Computed values

Nb4N5 (P-6m2) was studied in r²SCAN, where its enthalpy of formation equals -1.07 eV per atom.

Nb4Au2TlCN (R3m) was studied in r²SCAN, where its magnetization M equals 0.00 μ_B/atom.

Ga24In7SbO48 (P1) was studied in HSE, where its enthalpy of formation equals -1.84 eV per atom.

Within r²SCAN, InPtMg5 (P4/mmm) is found to have a specific surface energy of the easiest face in its most favourable termination of 0.69 J m⁻² and a work function of the most stable termination of the lowest-energy surface of 3.80 eV.

Within r²SCAN, Hf8HgZn2C6Bi (Pmm2) is found to have an atomic volume of 15.4 A^3/atom.

FeCo2BeSi2 (Cmmm) was studied in r²SCAN, where its enthalpy of formation equals -0.35 eV per atom.

Within vdW-DF3-opt2, Ba8Zr3TiSe2S14 (Cmmm) is found to have an enthalpy of formation of -2.01 eV per atom.

A substitutional potassium impurity at the barium site (KBa) in BaSe (P63/mmc) was studied in the study of a defect (r²SCAN, against HSE06's band edges, with one trapped carrier's self-interaction removed), where its formation energy of the defect with the Fermi level at mid-gap, under growth conditions that favour it equals -0.35 eV.

Within r²SCAN+U, V3Ca3SrBaO13 (P-3) is found to have a rigidity modulus of 37 GPa and a modulus of elasticity of 96 GPa.

When SnCa2O4 (Pbam) is measured, the bulk modulus is 125 GPa (orthorhombic Pb2PtO4-type, 300 K, high-pressure synchrotron powder XRD). SnCa2O4 (Pbam) was studied in r²SCAN+rVV10, where its bulk elastic modulus equals 136 GPa.

Within r²SCAN+U, monoclinic WO2 is found to have a rigidity modulus of 104 GPa and a modulus of elasticity of 273 GPa.

Ta2HgC (P63/mmc) was studied in r²SCAN+rVV10, where its bulk elastic modulus equals 205 GPa.

Within r²SCAN, Cu5O3 (P-3m1) is found to have a maximum on-site magnetic moment of 0.17 μ_B, a μ_0M_s of 0.11 T, a magnitude of the spin polarisation P at the Fermi energy of 92 % and an energy gain of the FM state over the most stable alternative spin configuration of 7 meV per magnetic atom.

Within r²SCAN, Cu23Sc6 (Fm-3m) is found to have a rigidity modulus of 44 GPa and a modulus of elasticity of 118 GPa.

BiSbSeS2 (Pnma) was studied in vdW-DF-cx, where its enthalpy of formation equals -0.34 eV per atom.

Zr8B5AsN4 (P63/mmc) was studied in r²SCAN, where its atomic volume equals 12.6 A^3/atom.

The (110) surface of AgYBr4 (Cmmm) was studied in r²SCAN (remark: perhaps lowered by a distortion), where its surface formation energy equals 0.06 J m⁻².

The (0001) surface of LiLa2S3 (P-3m1) (another cut) was studied in r²SCAN, where its surface formation energy equals 0.45 J m⁻².

Within an estimate of Ce³⁺'s light (r²SCAN+U ΔSCF and a learned potential's force constants, scaled to measurement), Sr3Mg4ON4 (C2/m) is found to have an estimated Ce³⁺ 5d→4f emission energy of 1.83 eV.

Within HSE, NbKO3 (P-1) is found to have a theoretical VBM–CBM gap of 5.14 eV.

Within r²SCAN, BeCuP (P4/nmm) is found to have a rigidity modulus of 62 GPa and a modulus of elasticity of 160 GPa.

SnTe8 (P3121) was studied in r²SCAN+rVV10, where its theoretical VBM–CBM gap equals 0.00 eV.

Within r²SCAN, the (210) surface of RaHfO3 (Pm-3m) is found to have a surface formation energy of 1.46 J m⁻².

Be2SiCN4 (I-4) was studied in HSE, where its atomic volume equals 7.2 A^3/atom.

LiSc5Hf2As8O32 (I-42m) was studied in r²SCAN, where its bulk elastic modulus equals 157 GPa.

The (2-1-13) surface of SF8 (R-3) was studied in r²SCAN+rVV10, where its surface formation energy equals 0.06 J m⁻².

Within BEEF-vdW, on RPBE's structures, the (001) surface of BeCu4 (C2/m) (slab: large) is found to have a Cl adsorption energy (BEEF-vdW) of -1.28 eV, an OH adsorption energy (BEEF-vdW) of -0.24 eV and a ΔE_Cl* − ΔE_OH* (BEEF-vdW) of -1.05 eV.

Within r²SCAN, Sn16HTe16 (I4mm) (spin-paired calculation) is found to have a ρ of 6.22 g cm⁻³, a cohesive energy per atom of 2.97 eV per atom and a density of states at the Fermi level of 0.045 per eV per atom.

BiY3O6 (P-1) was studied in DD-RSH-CAM with spin-orbit coupling, where its theoretical VBM–CBM gap equals 5.28 eV.

V3P2O8 (Pca21) was studied in r²SCAN+U, where its theoretical VBM–CBM gap equals 2.57 eV.

Experiment gives SiC (P63mc) a band gap of 3.3 eV (2H). 2H-SiC (P63mc) (against: water) was studied in G0W0 from r²SCAN, where its theoretical G0W0 band gap equals 3.51 eV.

HgCaSe2 (Pnnm) was studied in r²SCAN, where its rigidity modulus equals 18 GPa and its modulus of elasticity equals 45 GPa.